First-principles data

crystal, symmetry, case, theory, remark, result, lab value
L12 TiPd3, #221, -, r²SCAN, -, volume 14.8 Å³/atom, volume 13.94 Å³/atom (diffraction)
wurtzite boron nitride, -, -, r2SCAN+rVV10, doubtful: it includes the strain energy of another functional's geometry, energy relative to the zinc blende structure 19.50 meV/atom, -
diyttrium carbide, #166, at p = 3 GPa, GGA-PBEsol, -, "density of states within about 0.2 eV of the Fermi level 0.924 states/eV per atom; mean Fermi velocity 2.323 10⁵ m/s; Drude plasma energy (mean over directions) 2.763 eV; Drude plasma energy (in the basal plane) 3.055 eV; Drude plasma energy (along c) 2.057 eV; resistivity times mean free path, ρλ (mean over directions) 16.19 10⁻¹⁶ Ω m²", -
Sr2NH, R-3m, -, PET-OMAD-S (machine-learned potential), -, elastic constant C44 52.25 GPa; Poisson's ratio (Hill average) 0.114; longitudinal speed of sound in a polycrystal 5.117 km/s; transverse speed of sound in a polycrystal 3.377 km/s; elastic Debye temperature 411.5 K, -
beta-lithium nitride, -, "[1-100] axis strained by +3%, remaining dimensions unchanged", WC, -, theoretical band gap 1.25 eV, unstrained Li3N (P6/mmm): band gap 2.2 eV (300 K)
Si2GeSn, Pmm2, "+2.25% biaxial strain in the (001) plane, other dimensions held", GFN1-xTB (tight binding), without LO-TO splitting, highest zone-center phonon frequency 414 cm-1, -
HfRh2In intermetallic, #225, -, PET-OMAD-S (machine-learned potential), -, volume 16.4 Å³/atom, -
rocksalt tantalum carbide, #225, "[001] axis strained by +3.6%, remaining dimensions unchanged", r²SCAN, -, "density of states within about 0.2 eV of the Fermi level 0.314 states/eV per atom; mean Fermi velocity 9.664 10⁵ m/s; Drude plasma energy (mean over directions) 8.210 eV; Drude plasma energy (in the basal plane) 8.305 eV; Drude plasma energy (along c) 8.015 eV; resistivity times mean free path, ρλ (mean over directions) 7.201 10⁻¹⁶ Ω m²", unstrained TaC (Fm-3m): plasma energy 7.9 eV (fit to optical phase data)